First-principles data

With DFT (r2SCAN), we obtain for CaZn2N2 in P-3m1 a r2SCAN electronic dielectric constant of 7.01. Calculations on tetragonal TiZr4Te4 in I4/m with DFT (LDA) yield a mass per unit volume of 7.34 g/cc and a total density of states (TDOS) at E_F of 0.62 per eV per atom. Calculations on tetragonal Al4Re2Li in I4/mmm with DFT (PBEsol) yield a mass per unit volume of 8.02 g/cc and a total density of states (TDOS) at E_F of 0.83 per eV per atom. With r2SCAN+rVV10, we obtain for monoclinic SnP in P2/m a calculated E_g of 0.00 eV. With DFT (r2SCAN), we obtain for cubic TcTaSr2O6 in Fm-3m a mass per unit volume of 7.14 g/cc, an energy above the convex hull of competing phases of 56 meV per atom, a cohesive energy E_c of 6.34 eV atom⁻¹ and a total density of states (TDOS) at E_F of 0.14 per eV per atom. Calculations on rhombohedral SnC2SbH7 in R3m with r2SCAN+rVV10 yield a total magnetic moment per atom of 0.00 μB/atom. Calculations on orthorhombic Na2SO4·H2O in Pmn21 with DFT (PBEsol) yield a mass per unit volume of 2.31 g/cc. With Boltzmann equation in PET-MAD, on a structure that the potential relaxed and DFT didn't, we obtain for monoclinic CdLa2S2Br4 in C2 (temperature: 300) a wave-like tunneling fraction of κ_L at 300 K from the Boltzmann transport equation with a machine learning potential of 11 %, a four-phonon scattering fraction for heat-carrying phonons at 300 K (BTE, MLIP) of 11 % and a phonon MFP at 50% of cumulative κ_L at 300 K from the Boltzmann transport equation with an MLIP of 8.6 nm. With DFT (PBEsol), we obtain for cubic BiRhY in F-43m an ω_ln of 12.1 meV, a clean-limit London penetration depth of 58 nm, a ξ_clean of 302 nm, a spread of SC gap Δ(k) over the FS of 14 % and an electron–phonon coupling constant times mean square phonon energy of 98 meV². Calculations on tetragonal CaN2 in I4/mmm with r2SCAN+rVV10 yield a width of the transparency window above the lowest plasmon of 0.71 eV, a hyperbolic window width ΔE of 0.34 eV, a chroma √(a*² + b*²) of 2, a CIE 1976 lightness (L*) of 96, an a* (redness/greenness) of -1 and a b* value of 2. Calculations on K2AgSb in P63/mmc with hybrid DFT (HSE06) yield a calculated E_g of 0.46 eV. With r2SCAN+rVV10, we obtain for RbH2IBr2 in Cm an average volume per atom of 30.4 Å³ per atom. Calculations on ferroelectric LiTaO3 in R3c with DFT (r2SCAN) yield a mass per unit volume of 7.45 g/cc, an energy above the convex hull of competing phases of -38 meV per atom and a cohesive energy E_c of 6.53 eV atom⁻¹. Experiment gives it a density of 7.45 g/cm³ (trigonal, single crystal, 298 K). With DFT (r2SCAN), we obtain for Cu2AlRhO4 in P2/m a ΔH_f of -1.54 eV atom⁻¹. With DFT (PBEsol), we obtain for trigonal Ca2N in P-3m1 an average volume per atom of 23.3 Å³ per atom. In the lab, Ca2N (R-3m) shows a volume of 24.02 Å³/atom (298 K, diffraction). Calculations on rhombohedral ReTa4C5 in R3m with time-dependent LDA yield a position of the main maximum of −Im(1/ε) in TD-DFT of 26.4 eV.